{"compound": "tetragonal HfNi2Si2", "space_group": "I4/mmm", "method": "PET-OMat-S (machine-learned potential)", "mean atomic volume [Å^3/atom]": 13.5}
{"compound": "trigonal Si2GeSn", "space_group": "P3m1", "system": "biaxially strained by +3% in the (0001) plane, cell otherwise fixed", "method": "GGA-PBE", "strain energy [meV atom⁻¹]": 20.15, "mean in-plane stress (negative in compression) [GPa]": 4.067}
{"compound": "hexagonal HfMoN2", "space_group": "P-6m2", "method": "GGA-PBEsol", "density [g cm⁻³]": 11.73, "average nearest-neighbor distance ⟨dNN⟩ [angstrom]": 2.189, "unit-cell parameter a [angstrom]": 2.927, "lattice constant c [angstrom]": 5.769, "average of the 6 shortest interatomic distances from the Mo site [angstrom]": 2.155}
{"compound": "ScAlO3", "space_group": "R-3", "system": "R3 order with 36% unlike pairs", "method": "SevenNet-0 (machine-learned potential)", "bulk elastic modulus [GPa]": 202, "measured": "ScAlO3 (orthorhombic perovskite, Pnma): bulk modulus 218 GPa (298 K)"}
{"compound": "cubic Ag2LiScBr6", "space_group": "Fm-3m", "system": "at p = 6 GPa", "method": "GGA-PBE", "unit-cell parameter a [angstrom]": 9.907, "density [g cm⁻³]": 5.104, "average nearest-neighbor distance ⟨dNN⟩ [angstrom]": 2.651, "average of the 2 shortest interatomic distances from the Br site [angstrom]": 2.477}
{"compound": "hexagonal delafossite copper scandium oxide", "method": "GW (G0W0 from PBE)", "calculated bandgap [eV]": 3.45, "measured": "CuScO2 (3-layer polytype, R-3m): optical gap 3.88 eV (powder, UV-vis absorption spectra)"}
{"compound": "tetragonal BTO", "method": "GW (G0W0 from PBEsol)", "calculated minimum direct band gap [eV]": 3.982, "measured": "smallest direct gap 3.05 eV (298 K, optical absorption)"}
{"compound": "In2Al2AsSb3", "space_group": "Pmm2", "system": "+1.6% biaxial strain in the (100) plane, other dimensions held", "method": "GGA-PBEsol", "average nearest-neighbor distance ⟨dNN⟩ [angstrom]": 2.678, "distance from indium to the closest atom in its first coordination shell [angstrom]": 2.705, "maximum first-shell bond length around indium [angstrom]": 2.824}
{"compound": "SnSi3C2Ge2", "space_group": "Pm", "method": "SevenNet-l3i5 (machine-learned potential)", "remark": "doubtful: it relaxed to a cell whose proportions differ from the given one's by over 8%", "ΔHf [eV/atom]": 0.23}
{"compound": "monoclinic CuFeV2O7", "space_group": "C2", "system": "(010) in-plane biaxial strain of +0.8%", "method": "GGA-PBEsol", "magnetic moment per atom [Bohr magnetons per atom]": 0.45}
{"compound": "NaAlH4", "space_group": "I41/a", "method": "r²SCAN", "lowest zone-center optical phonon frequency (negative if imaginary) [cm-1]": 130.5}
{"compound": "monoclinic VIrS4", "space_group": "P21/c", "system": "at p = 5 GPa", "method": "DFT-LDA", "density of states within about 0.4 eV of the Fermi energy [states/eV per atom]": 0.577, "spin polarization near the Fermi level [%]": 10.22, "maximum spin magnetic moment on a single atom [Bohr magnetons]": 0.843}
{"compound": "monoclinic Zr3PtSi4", "space_group": "Pm", "method": "GGA-PBE", "mean atomic volume [Å^3/atom]": 17.5}
{"compound": "Zn4Te3Se", "space_group": "P-43m", "method": "GGA-PBEsol", "remark": "without LO-TO splitting", "ω_max(Γ) [cm-1]": 190}
{"compound": "orthorhombic AlB2N3", "space_group": "Cmc21", "method": "AM05", "average electron effective mass [mₑ]": 0.88}
{"compound": "trigonal InGa3N4", "space_group": "P3m1", "method": "WC", "average electron effective mass [mₑ]": 0.11}
{"compound": "orthorhombic Lu2FeO4", "space_group": "Cmce", "method": "r²SCAN", "maximum spin magnetic moment on a single atom [Bohr magnetons]": 3.540}
{"compound": "orthorhombic Ag5PS4Cl2", "space_group": "Amm2", "system": "[001] axis strained uniaxially by +3%", "method": "GGA-PBEsol", "unit-cell parameter a [angstrom]": 7.226, "unit-cell parameter b [angstrom]": 10.99, "lattice constant c [angstrom]": 6.251, "density [g cm⁻³]": 5.145, "average nearest-neighbor distance ⟨dNN⟩ [angstrom]": 2.319, "distance from silver to the closest atom in its first coordination shell [angstrom]": 2.455, "measured": "Ag5PS4Cl2 (Amm2): a = 7.409, b = 11.143, c = 6.258 Å (diffraction, on the paper's own axes)"}
{"compound": "monoclinic Fe3PtNi2", "space_group": "C2/m", "method": "PET-OMat-S (machine-learned potential)", "bulk elastic modulus [GPa]": 169}
{"compound": "rhombohedral GeSi3", "space_group": "R3m", "method": "GFN1-xTB (tight binding)", "mean atomic volume [Å^3/atom]": 22.5}
{"compound": "tetragonal Co2PtNi", "space_group": "P4/mmm", "method": "RPBE", "ΔHf [eV/atom]": -0.07}
{"compound": "cubic CsRbSnCl6", "space_group": "F-43m", "method": "HSE", "calculated minimum direct band gap [eV]": 3.937}
{"compound": "trigonal CoPt3Ni2Si3", "space_group": "P3m1", "method": "r²SCAN", "magnetic moment per atom [Bohr magnetons per atom]": 0.23}
{"compound": "trigonal CdZnTe2", "space_group": "P3m1", "system": "biaxially strained by +1% in the (0001) plane, cell otherwise fixed", "method": "PET-MAD-S 1.6 (machine-learned potential)", "strain energy [meV atom⁻¹]": 1.775, "mean in-plane stress (negative in compression) [GPa]": 0.878}